Calculated properties

* HfZrTiNi3PdAs4 (Pm, monoclinic): r2SCAN Drude plasma energy ħΩ_p 0.89 eV, v_F,rms 2.16 ×10⁵ m/s, product of resistivity and mean free path 145 ×10⁻¹⁶ Ω m², lowest plasma frequency ω_p 0.69 eV, plasma frequency along the direction where it is highest 1.02 eV, electrical resistivity times electron mean free path (ρ·λ) for transport along the best axis 107 ×10⁻¹⁶ Ω m²
* ordered BaCu2Sb1.5As0.5 (P-4m2, tetragonal): r2SCAN Drude plasma energy ħΩ_p 4.29 eV, v_F,rms 6.96 ×10⁵ m/s, product of resistivity and mean free path 19.9 ×10⁻¹⁶ Ω m², lowest plasma frequency ω_p 2.25 eV, plasma frequency along the direction where it is highest 5.01 eV, electrical resistivity times electron mean free path (ρ·λ) for transport along the best axis 14.9 ×10⁻¹⁶ Ω m²
* NiZn2Si2 (C2/m, monoclinic): r2SCAN Drude plasma energy ħΩ_p 4.67 eV, v_F,rms 7.11 ×10⁵ m/s, product of resistivity and mean free path 17.6 ×10⁻¹⁶ Ω m², lowest plasma frequency ω_p 3.64 eV, plasma frequency along the direction where it is highest 5.59 eV, electrical resistivity times electron mean free path (ρ·λ) for transport along the best axis 13.0 ×10⁻¹⁶ Ω m²
* SrLaIn (P3m1, trigonal): r2SCAN Drude plasma energy ħΩ_p 0.94 eV, v_F,rms 2.64 ×10⁵ m/s, product of resistivity and mean free path 168 ×10⁻¹⁶ Ω m², lowest plasma frequency ω_p 0.67 eV, plasma frequency along the direction where it is highest 1.05 eV, electrical resistivity times electron mean free path (ρ·λ) for transport along the best axis 143 ×10⁻¹⁶ Ω m²
* Ba6Te3SeBr2 (C2/m, monoclinic): r2SCAN+rVV10 Drude plasma energy ħΩ_p 3.04 eV, v_F,rms 6.34 ×10⁵ m/s, product of resistivity and mean free path 34.4 ×10⁻¹⁶ Ω m², lowest plasma frequency ω_p 2.88 eV, plasma frequency along the direction where it is highest 3.13 eV, electrical resistivity times electron mean free path (ρ·λ) for transport along the best axis 32.6 ×10⁻¹⁶ Ω m²
* BaPd4Ge4 (I4/m, tetragonal): r2SCAN Drude plasma energy ħΩ_p 3.14 eV, v_F,rms 4.96 ×10⁵ m/s, product of resistivity and mean free path 26.9 ×10⁻¹⁶ Ω m², lowest plasma frequency ω_p 2.72 eV, plasma frequency along the direction where it is highest 3.33 eV, electrical resistivity times electron mean free path (ρ·λ) for transport along the best axis 24.8 ×10⁻¹⁶ Ω m²
* ordered LaPd2In0.5Al0.5 (P-3m1, trigonal): r2SCAN Drude plasma energy ħΩ_p 4.71 eV, v_F,rms 6.19 ×10⁵ m/s, product of resistivity and mean free path 14.5 ×10⁻¹⁶ Ω m², lowest plasma frequency ω_p 3.24 eV, plasma frequency along the direction where it is highest 5.29 eV, electrical resistivity times electron mean free path (ρ·λ) for transport along the best axis 11.9 ×10⁻¹⁶ Ω m²
* CaAu8Zn2 (C2/m): r2SCAN Drude plasma energy ħΩ_p 5.28 eV, v_F,rms 9.33 ×10⁵ m/s, product of resistivity and mean free path 17.5 ×10⁻¹⁶ Ω m², lowest plasma frequency ω_p 4.55 eV, plasma frequency along the direction where it is highest 6.05 eV, electrical resistivity times electron mean free path (ρ·λ) for transport along the best axis 14.2 ×10⁻¹⁶ Ω m²
* Ir (R-3m, rhombohedral): r2SCAN Drude plasma energy ħΩ_p 8.49 eV, v_F,rms 6.22 ×10⁵ m/s, product of resistivity and mean free path 4.66 ×10⁻¹⁶ Ω m², lowest plasma frequency ω_p 7.38 eV, plasma frequency along the direction where it is highest 8.99 eV, electrical resistivity times electron mean free path (ρ·λ) for transport along the best axis 4.28 ×10⁻¹⁶ Ω m² [measured: Ir (Fm-3m): product of resistivity and mean free path 3.8 10⁻¹⁶ Ω m² (film, 295 K, by Fuchs' model, Fuchs-Sondheimer fit of resistivity against thickness)]
* Ca4Ag2Ge (R-3m, rhombohedral): r2SCAN Drude plasma energy ħΩ_p 3.22 eV, v_F,rms 6.41 ×10⁵ m/s, product of resistivity and mean free path 31.4 ×10⁻¹⁶ Ω m², lowest plasma frequency ω_p 3.13 eV, plasma frequency along the direction where it is highest 3.40 eV, electrical resistivity times electron mean free path (ρ·λ) for transport along the best axis 29.0 ×10⁻¹⁶ Ω m²
* Nb4Cr2Ga3C3 (C2/c): r2SCAN Drude plasma energy ħΩ_p 1.28 eV, v_F,rms 1.69 ×10⁵ m/s, product of resistivity and mean free path 56.6 ×10⁻¹⁶ Ω m², lowest plasma frequency ω_p 1.09 eV, plasma frequency along the direction where it is highest 1.49 eV, electrical resistivity times electron mean free path (ρ·λ) for transport along the best axis 48.0 ×10⁻¹⁶ Ω m²
* ZrNb (Pmmn): r2SCAN Drude plasma energy ħΩ_p 4.51 eV, v_F,rms 3.47 ×10⁵ m/s, product of resistivity and mean free path 9.23 ×10⁻¹⁶ Ω m², lowest plasma frequency ω_p 3.59 eV, plasma frequency along the direction where it is highest 5.40 eV, electrical resistivity times electron mean free path (ρ·λ) for transport along the best axis 6.39 ×10⁻¹⁶ Ω m²
* NdB6 (Pm-3m, cubic): r2SCAN Drude plasma energy ħΩ_p 5.77 eV, v_F,rms 11.1 ×10⁵ m/s, product of resistivity and mean free path 17.1 ×10⁻¹⁶ Ω m²
* Rh2HfGa (Fm-3m, cubic): r2SCAN Drude plasma energy ħΩ_p 4.52 eV, v_F,rms 4.22 ×10⁵ m/s, product of resistivity and mean free path 11.1 ×10⁻¹⁶ Ω m², degree of transport spin polarisation 21 %
* Sr3Pt2Bi4 (C2/m, monoclinic): r2SCAN+rVV10 Drude plasma energy ħΩ_p 2.74 eV, v_F,rms 5.15 ×10⁵ m/s, product of resistivity and mean free path 36.5 ×10⁻¹⁶ Ω m², lowest plasma frequency ω_p 1.50 eV, plasma frequency along the direction where it is highest 3.34 eV, electrical resistivity times electron mean free path (ρ·λ) for transport along the best axis 27.9 ×10⁻¹⁶ Ω m²
* PtSi (R-3m): r2SCAN Drude plasma energy ħΩ_p 7.73 eV, v_F,rms 11.4 ×10⁵ m/s, product of resistivity and mean free path 9.69 ×10⁻¹⁶ Ω m², lowest plasma frequency ω_p 7.09 eV, plasma frequency along the direction where it is highest 8.03 eV, electrical resistivity times electron mean free path (ρ·λ) for transport along the best axis 9.20 ×10⁻¹⁶ Ω m² [measured: PtSi (Pnma): plasma energy 3.69 eV (film, IR ellipsometry)]